Compound	Symmetry	System	Method	Remark	Result	experiment
Rh2Co8Ni	C2/m	-	r2SCAN	-	volume 11.5 Å³ per atom	-
Rb2SnClBr5	I4mm	-	r2SCAN	-	volume 33.7 Å³ per atom	-
Sr2Pd2Ag	C2/c	-	SG4	-	volume 23.7 Å³ per atom	-
MgCd2S2Se	I4mm	-	r2SCAN	-	volume 20.5 Å³ per atom	-
Ga4AlAs2Sb3	Imm2	-	HSE06	-	volume 26.4 Å³ per atom	-
Cs3ClBr2	P-3m1	-	MACE-MPA-0+D3(BJ) (machine-learned potential)	-	lowest optical phonon at the zone centre (negative if imaginary) 39.33 cm⁻¹	-
Ti2Nb2CoAl7	Imm2	-	vdW-DF	-	density of states within about 0.4 eV of the Fermi level 0.629 states/eV per atom; spin polarisation near the Fermi level -3.43 %; largest spin moment on one atom 0.770 μB	-
CaIn3	Pm-3m	-	WC	-	volume 25.2 Å³ per atom	-
MnCoB2	Pmc21	6 GPa	PBEsol	-	volume 7.7 Å³ per atom	-
Ba2PbSn2O7	I4/mmm	at 10 GPa	HSE06	-	calculated band gap 4.43 eV	-
FeVO4	C2/m	-	PBEsol	not the ground state	density of states within about 0.4 eV of the Fermi level 0.493 states/eV per atom; spin polarisation near the Fermi level -63.83 %; largest spin moment on one atom 2.963 μB	FeVO4 (P-1): ordered moment = 4.51 μB (for Fe, the largest of three sites, along the ellipse's major axis, at 2 K, by neutron diffraction)
TiNb2Al	P42/mmc	-	PBEsol+DMFT	-	largest lasting moment of a d shell in the paramagnet 0.263 μB; largest instantaneous moment of a d shell 1.750 μB; mass enhancement of the quasiparticles 1.181	-